Simulation summary

1. δ′-NNb in P6_3/mmc, hexagonal: LDA density of electronic states g(E) within roughly 0.2 eV on either side of the Fermi level 0.203 states/eV per atom
2. K2NiF4-type MnO4Sr2, at 6 GPa: PBE (remark: doubtful) density of electronic states g(E) within roughly 0.2 eV on either side of the Fermi level 0.066 states/eV per atom, spin polarisation near the Fermi level 99.70 %
3. CoPt in Pm-3m, cubic: MACE-MPA-0 (machine-learned potential) atomic volume 13.7 A^3/atom; vs measured: CoPt (P4/mmm): volume = 13.34 Å³/atom (diffraction)
4. ScGaAl2O6 in P-3m1: PBE mass density 4.283 g/cm³, mean nearest-neighbour (NN) spacing 1.920 angstrom, lattice constant a 3.172 angstrom, c lattice constant 11.77 angstrom, average distance from the Ga site to its 6 nearest neighbors 2.079 angstrom
5. NiTiCl6 in R3, +3% biaxial strain in the (0001) plane, other dimensions held: rev-vdW-DF2 maximum spin magnetic moment on a single atom 1.402 Bohr magnetons, strain energy 6.042 meV atom⁻¹, ⟨σ_∥⟩ (tension positive) 1.805 GPa
6. ordered Zr0.5Ti0.5O2 in C2/m, monoclinic, +1.5% (010) biaxial strain: r2SCAN atomic volume 13.6 A^3/atom
7. ordered AlAs0.75Sb0.25 in Pmm2, orthorhombic, -0.8% (100) biaxial strain: PBE strain energy 1.374 meV atom⁻¹, ⟨σ_∥⟩ (tension positive) -1.069 GPa
8. Mn2Sb2Te5 in P-3m1, trigonal, under uniaxial strain of +1.5% in the [11-20] direction: LDA density of electronic states g(E) within roughly 0.2 eV on either side of the Fermi level 0.198 states/eV per atom, spin polarisation near the Fermi level 11.17 %, maximum spin magnetic moment on a single atom 4.595 Bohr magnetons
9. HgMnAl4Se8 in F-43m: PET-OMat-S (machine-learned potential) (remark: not the ground state) longitudinal wave speed c_L in a polycrystal 4.398 km/s, aggregate shear-wave velocity V_S 2.280 km/s, Debye temperature from elastic constants 266.9 K
10. YAl4BN6 in P3m1: SevenNet-0 (machine-learned potential) atomic volume 11.0 A^3/atom
11. AgCrO2 in C2/m, monoclinic, -1.5% (010) biaxial strain: LDA maximum spin magnetic moment on a single atom 2.808 Bohr magnetons
12. BC4Hf3Sc2 in R3m, rhombohedral, with the lattice vectors of Sc2Hf3C4N: PBEsol calculated band-gap energy 0.00 eV
13. Sr2TiN2Cl2 in I4/mmm: PBEsol (remark: doubtful: the gap is so narrow that the bands may be crossed or inverted) calculated band-gap energy 0.09 eV
14. ordered Ba0.5Ca0.5TiO3 in P4/mmm, tetragonal, under uniaxial strain of +1.6% in the [110] direction: rigid-ion Morse (force field) strain energy 2.401 meV atom⁻¹, stress along the uniaxial loading direction (positive for tension) 3.939 GPa
15. AuPd in R-3m, rhombohedral: PBEsol lowest optical phonon frequency at Γ (imaginary shown as negative) 85.18 1/cm
16. rock salt PbSe, -2% (001) biaxial strain: GFN1-xTB (tight binding) lowest optical phonon frequency at Γ (imaginary shown as negative) -57.79 1/cm
17. CdHg5S6 in Pm: PET-OMat-S (machine-learned potential) incompressibility 49 GPa
18. CNTaW in R3m, rhombohedral: WC density of electronic states g(E) within roughly 0.2 eV on either side of the Fermi level 0.323 states/eV per atom, Fermi velocity averaged over the Fermi surface 6.714 10⁵ m/s
19. BaO6SnSrTi in F-43m, cubic: MACE-MPA-0 (machine-learned potential) (remark: without LO-TO splitting) highest optical phonon frequency at Γ 742 1/cm
20. GeSi2 in Cm, monoclinic, under uniaxial strain of +0.75% in the [001] direction: GFN1-xTB (tight binding) (remark: doubtful: the gap is so narrow that the bands may be inverted) average electron effective mass 0.31 m₀
21. Cl6LiNb in R-3, rhombohedral: PBEsol calculated min. direct gap 2.205 eV
22. ZnTiCTe in R3m: PBE mass density 5.293 g/cm³, mean nearest-neighbour (NN) spacing 2.140 angstrom, lattice constant a 3.756 angstrom, c lattice constant 19.48 angstrom, average distance from the Te site to its 4 nearest neighbors 2.730 angstrom
23. ordered CsAgBr2.5I0.5 in Fmm2, orthorhombic: PET-OMat-S (machine-learned potential) (remark: without LO-TO splitting) highest optical phonon frequency at Γ 210 1/cm
24. phenacite-type Ge3N4, -1% (0001) biaxial strain: PET-OMat-S (machine-learned potential) atomic volume 12.5 A^3/atom